Calculated properties

* NaMnO2 (sodium manganese dioxide) in #2, on the lattice of AgMnO2: PBE0 largest local spin magnetic moment μ_spin 3.714 μ_B; vs experiment: unstrained NaMnO2 (P-1): ordered moment 2.92 μB (for Mn, neutron powder diffraction)
* C7H7Cl2CuN7 in #2, at 3 GPa: HSE06+D3(BJ) largest local spin magnetic moment μ_spin 0.674 μ_B
* NpO2F2 in R-3m, +3% uniaxial strain along [11-20], other dimensions held: rVV10+SOC largest local spin magnetic moment μ_spin 0.841 μ_B, largest absolute orbital contribution to an atom's magnetic moment 0.582 μ_B
* RuAgF6 in #163, at 5 GPa: DFT-r2SCAN largest local spin magnetic moment μ_spin 1.726 μ_B